Simulation summary

In experiments on PbS (Fm-3m), the band gap is 0.41 eV (cubic, 298 K).
Q: What does rev-vdW-DF2 give for galena (lead sulfide)?
A: The calculated Eg is 0.42 eV.

In experiments on unstrained BiNiO3 (triclinic distorted perovskite, P-1), the band gap is 1.1 eV (powder, soft X-ray emission and absorption).
Q: What does revPBE give for bismuth nickelate (space group R3c) (biaxially strained by +1.6% in the (0001) plane, cell otherwise fixed)?
A: The calculated Eg is 0.00 eV.

Task: estimate the LDA result for Ge3Sn (space group C2/m) (under +4.5% shear between [001] and [010]).
Answer: calculated Eg 0.00 eV

Q: What does PBE give for HfVO4 (space group Pmc21) (+1% strain along [001], no Poisson relaxation)?
A: The calculated Eg is 0.00 eV.

Q: What does WC give for a two-dimensional structure of MoSeTe?
A: The calculated Eg is 1.36 eV.

Q: What does HSE06@PBE give for Pb3SeTe2 (space group P-3m1)?
A: The calculated Eg is 0.98 eV.

Experiment gives Te (P3121) a band gap of 0.33 eV.
Q: What does PW91 give for tellurium (space group Pm-3m)?
A: The calculated Eg is 0.00 eV.

Task: estimate the HSE06@PBE result for WMoTe4 (space group P-6m2).
Answer: calculated Eg 1.15 eV